Simulation summary

HSE06 predicts that the point defect Fe_Mn in MnO (manganese monoxide) (space group R-3m) ((0001)-oriented, in-plane biaxial strain of -3.6%, 1 of 14 sites doped) (remark: doubtful) has a theoretical widest DOS gap near the Fermi level E_F of 2.796 eV. Experiment gives undoped MnO (Fm-3m) a band gap of 3.6 eV. r2SCAN+rVV10 gives the point defect Se_Zn in zinc orthosilicate phase II (substituted fraction x = 1/12) a theoretical widest DOS gap near the Fermi level E_F of 1.990 eV and a theoretical HOMO-LUMO gap of 1.990 eV. Measurements on undoped Zn2SiO4 (willemite, R-3) find a band gap of 5.4 eV. DD-r2SCANH gives BaP3 (space group C2/m) a theoretical widest DOS gap near the Fermi level E_F of 1.343 eV and a theoretical HOMO-LUMO gap of 1.343 eV. HSE06 predicts that the point defect In_Ta in Ta2O5 (tantalum(V) oxide) (space group Pmmn) (12.5% In-doped) (remark: doubtful: the moment doesn't fit the electron count, so bands are partly filled on this k-mesh) has a theoretical widest DOS gap near the Fermi level E_F of 3.038 eV, a theoretical HOMO-LUMO gap of 0.000 eV, a total spin moment per cell of 0.500 μB and a maximum spin magnetic moment on a single atom of 0.130 μB. Experiment gives undoped Ta2O5 (phase not stated) a band gap of 4.2 eV (300 K). r2SCAN+rVV10 predicts that Al substituting for Ge in Sn3GeSe4 (space group Pm) (1 in 4) has a theoretical widest DOS gap near the Fermi level E_F of 0.273 eV and a theoretical HOMO-LUMO gap of 0.000 eV. HSE06 gives the neutral point defect V_In (site 2 of 2) in AlInSb2 (space group R3m) (cell size N_atoms = 32) a theoretical widest DOS gap near the Fermi level E_F of 0.851 eV and a theoretical HOMO-LUMO gap of 0.000 eV. HSE06 gives TiZr2GeO8 (space group P2) a theoretical widest DOS gap near the Fermi level E_F of 4.706 eV and a theoretical HOMO-LUMO gap of 4.706 eV. HSE06 gives an atomically thin sheet of SbS2 (remark: doubtful: the cell's symmetry or starting geometry may have kept it from a lower structure) a theoretical widest DOS gap near the Fermi level E_F of 2.188 eV and a theoretical HOMO-LUMO gap of 2.188 eV. HSE06 gives Zn5Cd2S5Te2 (space group R3m) a theoretical widest DOS gap near the Fermi level E_F of 1.017 eV and a theoretical HOMO-LUMO gap of 1.017 eV. HSE06 gives CsMgI3 (cesium magnesium triiodide) (space group P6_3/mmc) a theoretical widest DOS gap near the Fermi level E_F of 4.150 eV and a theoretical HOMO-LUMO gap of 4.150 eV. As measured, it has a band gap of 4.8 eV (CsNiCl3 type, approximate value). MN15-L gives Au substituting for Ag in NaAgC2N2 (space group R-3m) (1 in 4) a theoretical widest DOS gap near the Fermi level E_F of 2.751 eV and a theoretical HOMO-LUMO gap of 2.751 eV. evGW@r2SCAN gives the point defect Ca_Mg in melilite-type distrontium magnesium disilicate (substituted fraction x = 1/4) a theoretical widest DOS gap near the Fermi level E_F of 7.620 eV and a theoretical HOMO-LUMO gap of 7.620 eV. Measurements on undoped Sr2MgSi2O7 (P-421m) find an optical gap of 7.0 eV (roughly, between 10 K and room temperature, from the excitation spectra of Eu²⁺). HSE06 gives the point defect Cs_K in AuKBr6 (space group P-1) (substituted fraction x = 1/4) (remark: doubtful: it relaxed to a cell whose proportions differ from the given one's by over 8%) a theoretical widest DOS gap near the Fermi level E_F of 2.478 eV and a theoretical HOMO-LUMO gap of 2.478 eV. HSE06 predicts that F substituting for C (site 1 of 8) in 24R-SiC (space group R3m) (4.17% F) (remark: doubtful: the moment doesn't fit the electron count, so bands are partly filled on this k-mesh) has a theoretical widest DOS gap near the Fermi level E_F of 0.732 eV, a theoretical HOMO-LUMO gap of 0.000 eV, a total spin moment per cell of 0.556 μB and a maximum spin magnetic moment on a single atom of 0.062 μB. Measurements on undoped SiC (24-layer polytype, R3m) find a band gap of 2.73 eV (the lowest indirect exciton gap, at an unstated temperature). PBEsol gives O substituting for N in Ga3AlN3P (space group R3m) (1 in 12) (remark: doubtful: the cell isn't fully relaxed) a theoretical widest DOS gap near the Fermi level E_F of 1.272 eV and a theoretical HOMO-LUMO gap of 0.000 eV. RS-DDH predicts that Ba6ZrS8 (space group Fm-3m) has a theoretical widest DOS gap near the Fermi level E_F of 3.737 eV and a theoretical HOMO-LUMO gap of 3.737 eV. r2SCAN+D3(BJ) predicts that the point defect Cl_S (site 3 of 3) in a sheet of Pt2S3Se (substituted fraction x = 1/18) has a theoretical widest DOS gap near the Fermi level E_F of 1.489 eV and a theoretical HOMO-LUMO gap of 0.000 eV. r²SCAN predicts that the neutral point defect V_Ag in HfAg3NaS4 (space group P-43m) (cell size N_atoms = 36) has a theoretical widest DOS gap near the Fermi level E_F of 1.900 eV and a theoretical HOMO-LUMO gap of 0.000 eV. HISS gives the point defect As_N in La5NO2S4 (space group P-1) (substituted fraction x = 1/4) a theoretical widest DOS gap near the Fermi level E_F of 2.098 eV and a theoretical HOMO-LUMO gap of 2.098 eV. HSE06 gives the neutral point defect Ge_i in VGeO4 (space group I-4) (cell size N_atoms = 30) (remark: doubtful) a theoretical widest DOS gap near the Fermi level E_F of 2.362 eV. HSE06 gives Gd2Sn2O7 (gadolinium stannate) (space group Fd-3m) a theoretical widest DOS gap near the Fermi level E_F of 4.462 eV, a theoretical HOMO-LUMO gap of 4.462 eV and a maximum spin magnetic moment on a single atom of 6.929 μB. Measurements on Gd2Sn2O7 (Fd-3m) find a band gap of 4.9 eV (experimental value quoted from Pei et al.) and an ordered moment of 6 μB (pyrochlore, for Gd, 0.1 K, powder neutron diffraction). PBE0-1/3 gives the neutral point defect V_Nb in NbNa3S2Se2 (space group Fmm2) (cell size N_atoms = 32) a theoretical widest DOS gap near the Fermi level E_F of 2.598 eV, a theoretical HOMO-LUMO gap of 2.598 eV, a total spin moment per cell of 1 μB and a maximum spin magnetic moment on a single atom of 0.488 μB. PBEsol+D3 gives the point defect Rb_Cs in Cs2Sb2Al2O7 (space group P-3m1) (substituted fraction x = 1/6) a theoretical widest DOS gap near the Fermi level E_F of 3.605 eV and a theoretical HOMO-LUMO gap of 3.605 eV. HSE06 gives Cd8Se3Te5 (space group P3m1) a theoretical widest DOS gap near the Fermi level E_F of 1.097 eV and a theoretical HOMO-LUMO gap of 1.097 eV. WC gives the point defect As_N in PNO (space group Cc) (25% As-doped) a theoretical widest DOS gap near the Fermi level E_F of 2.757 eV and a theoretical HOMO-LUMO gap of 2.757 eV. SOGGA11 gives In5Ga3Se8 (space group Pm) a theoretical widest DOS gap near the Fermi level E_F of 1.007 eV and a theoretical HOMO-LUMO gap of 1.007 eV. mBEEF gives CdAg2SiS2Se2 (space group Fmm2) a theoretical widest DOS gap near the Fermi level E_F of 1.167 eV and a theoretical HOMO-LUMO gap of 1.167 eV. r2SCAN+D3(BJ)-ATM predicts that the neutral point defect V_Zn in ZnCaBaS3 (space group Cmcm) (cell size N_atoms = 36) (remark: doubtful: the moment doesn't fit the electron count, so bands are partly filled on this k-mesh) has a theoretical widest DOS gap near the Fermi level E_F of 2.125 eV and a theoretical HOMO-LUMO gap of 0.000 eV. r2SCAN+rVV10 predicts that the point defect Se_Nb in monoclinic lanthanum orthoniobate (substituted fraction x = 1/4) (remark: doubtful) has a theoretical widest DOS gap near the Fermi level E_F of 1.542 eV. In experiments on undoped LaNbO4 (monoclinic fergusonite, C2/c), the band gap is 4.35 eV (powder, UV-vis diffuse reflectance). HSE06 gives the point defect Zr_W in sanmartinite (zinc tungsten oxide) (substituted fraction x = 1/8) a theoretical widest DOS gap near the Fermi level E_F of 3.400 eV, a theoretical HOMO-LUMO gap of 0.703 eV, a total spin moment per cell of 2 μB and a maximum spin magnetic moment on a single atom of 0.661 μB. MGGAC gives the point defect Pb_Zn (6-fold site) in Mo3Zn2O8 (space group P6_3mc) (substituted fraction x = 1/4) (remark: doubtful: this method may have relaxed the cell to another structure than the given one) a theoretical widest DOS gap near the Fermi level E_F of 0.934 eV and a theoretical HOMO-LUMO gap of 0.934 eV. As measured, undoped Mo3Zn2O8 (P63mc) has a band gap of 1.9 eV. PBEsol gives the point defect Nb_Sn in orthorhombic calcium tin oxide (substituted fraction x = 1/8) a theoretical widest DOS gap near the Fermi level E_F of 2.741 eV and a theoretical HOMO-LUMO gap of 0.000 eV. In the lab, undoped CaSnO3 (Pnma) shows a band gap of 4.6 eV (powder, diffuse reflectance).